Computed values

Crystal & Symmetry & Case & Method & Remark & Calculated E$_{gap}$ [eV] & experimental value \\
\hline
AsNi$_{2}$GaO$_{6}$ & R3, rhombohedral & - & GW (G0W0@r²SCAN) & - & 2.61 & - \\
Fe3Pt4In & Pmmm & on the lattice of Fe3Pt4Al & HISS & - & 0.00 & - \\
InGaSSe & R3m & +1.6% biaxial strain in the (0001) plane, other dimensions held & GW (G0W0@r²SCAN) & - & 1.49 & - \\
AlCdAgTe$_{3}$ & Cm, monoclinic & +1.6% biaxial strain in the (001) plane, other dimensions held & HSE06 & - & 1.20 & - \\
B2 lanthanum phosphide & - & - & r²SCAN+rVV10 & - & 0.00 & - \\
ordered Sn$_{0.6}$Si$_{0.4}$ & R-3m, rhombohedral & at 2 GPa & HSE06 & doubtful & 0.24 & - \\
TiMnAgS$_{4}$ & Imma, orthorhombic & - & PBEsol & - & 0.00 & - \\
Ru$_{3}$Ir$_{3}$W$_{2}$ & P-3m1, trigonal & on the lattice of Nb2Ir3Ru3 & r2SCAN & - & 0.00 & - \\
C$_{6}$H$_{4}$Br$_{2}$S & P2$_{1}$/c, monoclinic & at 1.5 GPa & HSE06+D3 & - & 3.47 & - \\
MnMg$_{2}$PN$_{4}$ & Fmm2, orthorhombic & - & HSE06 & - & 1.35 & - \\
chalcopyrite ZnSiP2 & I-42d & - & HSE06 & - & 2.01 & band gap = 2.1 eV (chalcopyrite, earlier experiments on single crystals) \\
TiAu$_{2}$F$_{6}$ & P-31m, trigonal & - & PBEsol+U & - & 0.52 & - \\
lanthanum stannate pyrochlore & - & +3% uniaxial strain along [110] & evGW0@r²SCAN & - & 4.65 & unstrained La2Sn2O7 (cubic, Fd-3m): optical gap = 3.93 eV (hydrothermal powder, 13 nm crystallites, from absorption edge, UV-vis diffuse reflectance) \\
FeMnCsO$_{6}$ & P312, trigonal & - & HSE06 & - & 0.57 & - \\
YPd2Al & P63/mmc & - & r²SCAN+SOC & - & 0.00 & - \\
C3H6MoN2O6 & P21/m & at 3 GPa & GW (G0W0@r²SCAN) & - & 5.32 & - \\
PbZnCu$_{2}$S$_{4}$ & I-42m, tetragonal & - & r2SCAN & - & 0.00 & - \\
GaAlCr$_{5}$Mo & Pmm2, orthorhombic & +2.4% biaxial strain in the (001) plane & r2SCAN & - & 0.00 & - \\
CuAg$_{2}$SbTe$_{4}$ & I-42m, tetragonal & - & HSE03 & - & 0.00 & - \\
SBN50 (BaSrNb$_{4}$O$_{12}$) & P2/m, monoclinic & - & DSH & - & 5.02 & Sr0.5Ba0.5Nb2O6 (tetragonal tungsten bronze, P4bm): band gap = 3.26 eV (ceramic, spectroscopic ellipsometry) \\
orthorhombic beryllium silicon nitride & Pna2$_{1}$, orthorhombic & -0.8% uniaxial strain along [010] & HSE06@PBE & - & 6.46 & - \\
Hg6TeS5 & P31m & - & PBEsol & - & 0.00 & - \\
Zn$_{3}$SeTe$_{2}$ & Cc, monoclinic & - & HSE06 & - & 2.17 & - \\
orthorhombic tridymite (silicon dioxide) & C222$_{1}$, orthorhombic & +2% uniaxial strain along [100], other dimensions held & HSEsol & - & 7.33 & unstrained SiO2 (phase not stated): band gap = 9.0 eV (indirect) \\